* Mn4N [Pm-3m], -0.8% uniaxial strain along [111]: DFT-PBEsol (remark: doubtful) lattice parameter a 3.685 Å, crystallographic density D_x 7.760 g/cm3, ⟨d_NN⟩ 1.993 Å, shortest Mn–X distance (X in the first shell) 1.842 Å, longest Mn–neighbour distance in the first coordination sphere 2.614 Å, mean ε_trans 0.219 %; vs measured: unstrained Mn4N (Pm-3m): a = 3.865 Å (powder, X-ray diffraction), density = 6.76 g/cm³ (X-ray)
* AgIn2F7 [R-3m]: DFT-HSE06 lattice parameter a 3.826 Å, cell length c 32.13 Å, crystallographic density D_x 5.754 g/cm3, ⟨d_NN⟩ 2.184 Å, shortest Ag–X distance (X in the first shell) 2.531 Å, longest Ag–neighbour distance in the first coordination sphere 2.808 Å
* C2As2F12N2Te4 [P21/c], at 4 GPa: r2SCAN+D3(BJ) lattice parameter a 5.948 Å, lattice parameter b 9.961 Å, cell length c 12.53 Å, crystallographic density D_x 4.500 g/cm3, ⟨d_NN⟩ 1.795 Å, shortest C–X distance (X in the first shell) 1.155 Å
* Cu2ZnGa2S5 [Cm], +2.4% biaxial strain in the (010) plane: DFT-r2SCAN lattice parameter a 19.96 Å, lattice parameter b 3.685 Å, cell length c 5.483 Å, crystallographic density D_x 4.215 g/cm3, ⟨d_NN⟩ 2.303 Å, shortest Ga–X distance (X in the first shell) 2.281 Å
* PbSiGe2 [Pmm2], +1.5% biaxial strain in the (001) plane: DFT-r2SCAN lattice parameter a 4.233 Å, lattice parameter b 4.236 Å, cell length c 11.88 Å, crystallographic density D_x 5.935 g/cm3, ⟨d_NN⟩ 2.533 Å, shortest Si–X distance (X in the first shell) 2.477 Å
* Sn4CSi3 [Amm2], +0.5% biaxial strain in the (001) plane: DFT-r2SCAN lattice parameter a 4.091 Å, lattice parameter b 8.270 Å, cell length c 11.55 Å, crystallographic density D_x 4.855 g/cm3, ⟨d_NN⟩ 2.325 Å, shortest C–X distance (X in the first shell) 2.249 Å
* C6H16CoN10O8 [P-1], +2.4% biaxial strain in the (001) plane: HSE06+D3 lattice parameter a 6.206 Å, lattice parameter b 6.610 Å, cell length c 9.337 Å, crystallographic density D_x 1.902 g/cm3, ⟨d_NN⟩ 1.148 Å, shortest O–X distance (X in the first shell) 0.973 Å
* Al3Mo2Cu [P4/mmm], +1% biaxial strain in the (001) plane: DFT-r2SCAN lattice parameter a 3.315 Å, cell length c 8.189 Å, crystallographic density D_x 6.209 g/cm3, ⟨d_NN⟩ 2.631 Å, shortest Mo–X distance (X in the first shell) 2.498 Å, longest Mo–neighbour distance in the first coordination sphere 2.845 Å
* In2Si2O7 [C2/m], +1.6% uniaxial strain along [001]: DFT-HSE06 lattice parameter a 6.613 Å, lattice parameter b 8.596 Å, cell length c 4.793 Å, crystallographic density D_x 4.977 g/cm3, ⟨d_NN⟩ 1.716 Å, shortest Si–X distance (X in the first shell) 1.612 Å; vs measured: In2Si2O7 (C2/m): a = 6.626, b = 8.604, c = 4.707 Å (single crystal, 300 K, single-crystal X-ray diffraction, on the paper's own axes); unstrained In2Si2O7 (C2/m): density = 5112 kg/m³
* Ba4PbSeI2 [P2/m], -1.5% biaxial strain in the (001) plane: DFT-r2SCAN lattice parameter a 8.393 Å, lattice parameter b 4.930 Å, cell length c 8.940 Å, crystallographic density D_x 5.168 g/cm3, ⟨d_NN⟩ 3.429 Å, shortest Pb–X distance (X in the first shell) 3.339 Å
* Mo2WCo5Ni4 [Pmm2]: DFT-r2SCAN lattice parameter a 3.537 Å, lattice parameter b 3.645 Å, cell length c 10.63 Å, crystallographic density D_x 10.96 g/cm3, ⟨d_NN⟩ 2.488 Å, shortest Ni–X distance (X in the first shell) 2.488 Å
* BaTeP2O8 [C2/m]: DFT-HSE06 lattice parameter a 8.397 Å, lattice parameter b 5.342 Å, cell length c 8.110 Å, crystallographic density D_x 4.161 g/cm3, ⟨d_NN⟩ 1.679 Å, lattice angle β of the conventional cell 93.63 deg
* TaCoGe [F-43m]: DFT-r2SCAN lattice parameter a 5.664 Å, crystallographic density D_x 11.42 g/cm3, ⟨d_NN⟩ 2.453 Å
* Ni3In4Sn [P4mm], +0.75% uniaxial strain along [110]: DFT-r2SCAN lattice parameter a 3.131 Å, cell length c 14.84 Å, crystallographic density D_x 8.608 g/cm3, ⟨d_NN⟩ 2.757 Å, shortest Sn–X distance (X in the first shell) 2.719 Å, longest Sn–neighbour distance in the first coordination sphere 2.734 Å
* scheelite-type LuVO4 [I41/a]: DFT-HSE06 lattice parameter a 4.982 Å, cell length c 11.07 Å, crystallographic density D_x 7.005 g/cm3, ⟨d_NN⟩ 1.815 Å, shortest Lu–X distance (X in the first shell) 2.320 Å, longest Lu–neighbour distance in the first coordination sphere 2.358 Å; vs measured: LuVO4 (zircon-type, I41/amd): density = 6.266 g/cm³ (single crystal, 296 K, X-ray density, single-crystal X-ray diffraction)
* Fe6GaTl [P4/mmm], +0.75% biaxial strain in the (001) plane: DFT-PBEsol lattice parameter a 3.771 Å, cell length c 7.132 Å, crystallographic density D_x 9.975 g/cm3, ⟨d_NN⟩ 2.550 Å, shortest Tl–X distance (X in the first shell) 2.666 Å, longest Tl–neighbour distance in the first coordination sphere 2.681 Å
* MgAg2SiTe4 [I-42m], -1% uniaxial strain along [110]: DFT-HSE06 lattice parameter a 6.255 Å, cell length c 12.78 Å, crystallographic density D_x 5.173 g/cm3, ⟨d_NN⟩ 2.629 Å, shortest Ag–X distance (X in the first shell) 2.782 Å, longest Ag–neighbour distance in the first coordination sphere 2.786 Å
* Np [P4/nmm], +2% biaxial strain in the (001) plane: DFT-r2SCAN lattice parameter a 4.662 Å, cell length c 3.411 Å, crystallographic density D_x 21.24 g/cm3, ⟨d_NN⟩ 2.552 Å, shortest Np–X distance (X in the first shell) 2.552 Å, longest Np–neighbour distance in the first coordination sphere 2.552 Å; vs measured: unstrained Np (β (Ad), P4/nmm): a = 4.9, c = 3.39 Å (form stable at 278-540 C); unstrained Np (β, tetragonal, P4/nmm): density = 19.4 g/cm³ (high-temperature phase)
* SrMnZnP [P4/nmm]: DFT-r2SCAN lattice parameter a 3.731 Å, cell length c 11.76 Å, crystallographic density D_x 4.847 g/cm3, ⟨d_NN⟩ 2.586 Å
* Co3Au3Sn2 [Pm], -2% uniaxial strain along [010]: DFT-PBEsol lattice parameter a 5.452 Å, lattice parameter b 4.171 Å, cell length c 5.491 Å, crystallographic density D_x 13.37 g/cm3, ⟨d_NN⟩ 2.593 Å, shortest Co–X distance (X in the first shell) 2.534 Å
* Ti4RuAu [P4/mmm], +3.6% uniaxial strain along [001]: DFT-r2SCAN lattice parameter a 3.009 Å, cell length c 10.82 Å, crystallographic density D_x 8.294 g/cm3, ⟨d_NN⟩ 2.751 Å, shortest Ru–X distance (X in the first shell) 2.645 Å, longest Ru–neighbour distance in the first coordination sphere 2.645 Å
* CoPt5Zn4 [P4/mmm]: DFT-r2SCAN lattice parameter a 2.819 Å, cell length c 17.62 Å, crystallographic density D_x 15.36 g/cm3, ⟨d_NN⟩ 2.657 Å, shortest Pt–X distance (X in the first shell) 2.640 Å, longest Pt–neighbour distance in the first coordination sphere 2.819 Å
* NiGeO3 [R32]: DFT-r2SCAN lattice parameter a 4.976 Å, cell length c 13.29 Å, crystallographic density D_x 6.269 g/cm3, ⟨d_NN⟩ 1.921 Å
* ordered Sn0.75Si0.75Ge0.5C [P3m1], at 1 GPa: r2SCAN+rVV10 lattice parameter a 3.349 Å, cell length c 20.43 Å, crystallographic density D_x 5.305 g/cm3, ⟨d_NN⟩ 2.060 Å, shortest Sn–X distance (X in the first shell) 2.082 Å, longest Sn–neighbour distance in the first coordination sphere 2.257 Å